Computed values

Formula & Space group & Case & Theory & Remark & Result & experimental value \\
\hline
Mn$_{3}$AlC & Pm-3m & - & PBEsol & - & net magnetic moment μ 0.75 μB per atom & saturation moment per atom = 0.75 μB (cubic perovskite) \\
In$_{2}$AlP$_{3}$ & I-4m2 & - & PET-MAD-S 1.6 (machine-learned potential) & - & formation enthalpy -0.48 eV atom⁻¹ & - \\
Cs$_{2}$SnGeBr$_{6}$ & P4/m & fixed Cs$_{2}$SnGeI$_{6}$ cell & PBE & - & calculated minimum direct band gap 1.017 eV & unstrained Cs2SnGeBr6 (alloy, Pm-3m): band gap = 1.9 eV (diffuse reflectance) \\
NiW2 & Fm-3m & - & r²SCAN & doubtful: it includes the strain energy of another functional's geometry & formation enthalpy 0.83 eV atom⁻¹ & - \\
antimony tritelluride & R-3m & (0001) plane strained biaxially by +1% & PET-MAD-S 1.6+D3(BJ) (machine-learned potential) & - & lowest ω$_{opt}$(Γ) (< 0 if imaginary) 50.38 cm⁻¹ & - \\
CaAgZn & C2/m & (001) plane strained biaxially by +1.5% & PET-OMAD-S (machine-learned potential) & - & V/N 21.4 A^3/atom & - \\
TaTiSi$_{2}$ & Cmmm & (001) plane strained biaxially by -2% & PBEsol & - & V/N 14.6 A^3/atom & - \\
L10 TiGa & P4/mmm & - & SCAN & - & electronic density of states near the Fermi level (within about 0.2 eV) 0.590 states/eV per atom; mean carrier speed at the Fermi energy 4.907 10⁵ m/s & - \\
ZnHg$_{5}$Te$_{6}$ & P31m & - & Stillinger-Weber (force field) & without LO-TO splitting & highest optical phonon frequency at Γ 250 cm⁻¹ & - \\
Pb$_{2}$Si$_{4}$As$_{3}$P$_{3}$ & - & 2D form, fixed Si$_{4}$Ge$_{2}$As$_{3}$P$_{3}$ cell & HSE06@PBE & doubtful & electron affinity χ 3.83 eV & - \\
Mg$_{2}$HfGeO$_{6}$ & R3 & - & PBE & - & C33 223.5 GPa; C44 68.92 GPa; polycrystalline Poisson's ratio ν (Hill average) 0.271; polycrystalline longitudinal elastic wave velocity v$_{l}$ 6.511 km s⁻¹; transverse elastic wave velocity in the polycrystal 3.647 km s⁻¹; Debye temperature Θ$_{D}$ from the average sound velocity 543.0 K & - \\
NbOBrI & - & 2D form, in-plane ε$_{xx}$ = ε$_{yy}$ = +3% & rVV10 & - & electron affinity χ 4.45 eV & - \\
MnFePt$_{6}$ & P4/mmm & (100) plane strained biaxially by -0.8% & PBE & - & electronic density of states near the Fermi level (within about 0.2 eV) 0.803 states/eV per atom; spin polarization near the Fermi level 2.13 %; largest on-site spin moment 3.780 Bohr magnetons & - \\
CdMg$_{2}$ZnS$_{3}$Se & Cm & ε$_{biax}$ = +2.4% in the (001) plane, all other strains zero & GLLB-SC & - & harmonic mean of the directional hole effective masses 0.627 m_0 & - \\
YSc$_{2}$In$_{2}$N$_{5}$ & R-3m & - & PBEsol & - & CBM effective mass 0.34 m_0 & - \\
21R-carborundum & - & - & r²SCAN & - & harmonic mean of the directional hole effective masses 0.599 m_0 & SiC (4H, P63mc): hole mass = 1 m_e (300 K) \\